Simulation summary

Crystal	Symmetry	System	Method	Calculated Eg [eV]	measured
2H-MoTe₂	P6₃/mmc	-	DD-PBE0	1.02	band gap = 1.0 eV (2H, bulk, indirect)
Ta-Nb-Ga compound TaNbGa₂	Pm	-	HISS	0.00	-
InAl3N4	R3m	-	DD-r2SCANH	3.13	-
Rb₂ThPbSeS₃	Pm	at the lattice parameters of K₂ThPbSeS₃	DFT-HSE06	2.43	-
Ti3MoN4	P-6m2	-	HISS+SOC	0.00	-
CuAlBr4	I-4	-	BLYP	2.48	CuAlBr4 (P-42c): optical gap = 4.39 eV (powder, diffuse reflectance onset)
HfZr3Pt2	P4mm	-	mBEEF	0.00	-
Mn-Co-Al compound Mn₂Co₃Al	Cmmm	(100) in-plane biaxial strain of +0.75%	PBEsol+DMFT	0.00	-
HfTaIn4	P4/mmm	+1% biaxial strain in the (001) plane	MS2	0.00	-
sodium actinium telluride NaAcTe₂	R-3m	-	DFT-HSE06	2.34	-
AlN	Fm-3m	+2.4% biaxial strain in the (001) plane	DFT-HSE06	5.46	unstrained AlN (P63mc): band gap = 6.19 eV (7 K)
B11 TiAg	P4/nmm	-	GAM	0.00	-
Zn₃SSeTe	Cm	-	DFT-HSE06	2.13	-
sodium hafnium nitride NaHf₂N₃	P-3m1	-	vdW-DF-cx	1.93	-
BaMgOS	P6₃mc	at the lattice parameters of BaCdOS	HISS+SOC	4.95	-
GaIn₃As₃Sb	Cm	-	DFT-HSE06	0.39	-
Ba2ScZrO6	Fm-3m	-	TM	0.00	-
Cr-Rh-Sn compound CrRh₂Sn	I4/mmm	+1% axial strain in the [110] direction	DFT-r2SCAN	0.00	-
r-BN	R3m	-	sX-LDA	5.01	optical gap = 5.95 eV (3-layer polytype, 8 K, micro-photoluminescence)
gold aluminum sulfide AuAlS₂	I-42d	-	TASK	2.03	-
ThOsH6	R-3m	at 6 GPa	PBEsol0	3.89	-
CdZn₃Se₃Te	R3m	-	HISS	2.17	-
Al₂NP	Pmn2₁	(001) in-plane biaxial strain of +1%	TASK	1.29	-
indium cadmium fluoride InCdF₃	Pm-3m	-	DFT-PBEsol	3.05	-